Computed values

We ran r2SCAN on the (10-17) surface plane of Ba3Lu4O9 (space group R32, rhombohedral) and found that its surface energy σ is 1.1 J/m2.

We ran r²SCAN+rVV10 with HSE06 band edges on the cubic CaO (100)/cubic GaP (100) heterojunction and found that its valence band discontinuity ΔEv (positive if higher in CaO) is -2.80 eV and its conduction band discontinuity ΔEc (positive if higher in CaO) is 0.301 eV.

When K3Na(SeO4)2 (P-3m1) is measured, the volume is 16.29 Å³/atom (diffraction). When glaserite-type K3Na(SeO4)2 is calculated with r²SCAN+rVV10, the cell volume per atom is 15 Å³ per atom.

When In2AsP (001) covered by Ho is calculated with r²SCAN with HSE06 band edges (remark: this method failed a lab check: a barrier's change between two contacts on one III–V crystal; this method failed a lab check: a barrier's change between two nitrides or other such compounds on Si or Ge; 4f levels left out), the Schottky barrier Φn is -0.500 eV and the Schottky barrier Φp is 1.25 eV.